NaLiNb2O6 [R3]; PBEsol; average volume per atom: 11.3 Å³/atom
ZrGeO4 (zirconium orthogermanate) [R-3m]; rigid-ion Morse (force field); average volume per atom: 26.6 Å³/atom [observed: ZrGeO4 (I41/a): volume = 10.41 Å³/atom (diffraction)]